formula  symmetry  case  functional  remark  result  measured
TaSiCSn  R3m  -  vdW-DF-C09  -  calculated band gap 0.00 eV  -
Ba2O3  I41md  -  PBE+D3  -  formation energy -2.13 eV per atom  -
hydrophilite (CaCl2)  -  -  LDA  without LO-TO splitting  highest zone-center phonon frequency 259 cm⁻¹  -
HfTi2MoN4  P3m1  under 4.5 GPa  revTPSS  -  density of states within about 0.2 eV of the Fermi level 0.557 states/eV per atom  -
WMo2CrN4  P3m1  -3% strain applied along the [0001] axis  PET-OMat-S (machine-learned potential)  -  energy relative to the unstrained cell 17.04 meV/atom; uniaxial stress, positive in tension -19.39 GPa  -
Ru2GeSi  P2_1  +3% strain applied along the [100] axis  optB88-vdW  doubtful: the gap is so narrow that the bands may be crossed or inverted  calculated band gap 0.03 eV  unstrained RuSi0.5Ge0.5 (alloy, P213): band gap = 0.2 eV (electrical transport)
Na8SeS3  Pm-3m  -  PET-OMat-S (machine-learned potential)  -  shear modulus (Hill average) 14.24 GPa; Young's modulus (Hill average) 35.29 GPa; elastic constant C11 42.37 GPa; elastic constant C12 12.60 GPa; elastic constant C44 13.83 GPa; Poisson's ratio (Hill average) 0.239  -
ScBi2SbTe6  R3m  (0001) in-plane biaxial strain of -1.2%  PET-MAD-S 1.6+D3(BJ) (machine-learned potential)  -  volume 32.5 Å³ per atom  -
Ni3Fe  Pmmn  -  PBE  -  lattice constant a 4.062 Å; lattice constant b 5.022 Å; lattice constant c 4.355 Å; density 8.670 g/cm³; mean distance to the nearest neighbour 2.489 Å; shortest distance from Ni to another atom 2.486 Å  -
GeSc4Te7  P-3m1  -  LDA  -  calculated smallest direct gap 0.986 eV  -
GeSi2N4  Pm  under 6 GPa  LDA  -  mean electron effective mass 0.53 electron masses  -
IrMoO5  Amm2  -  PBE  -  longest distance from O to its first shell of neighbours 2.075 Å  -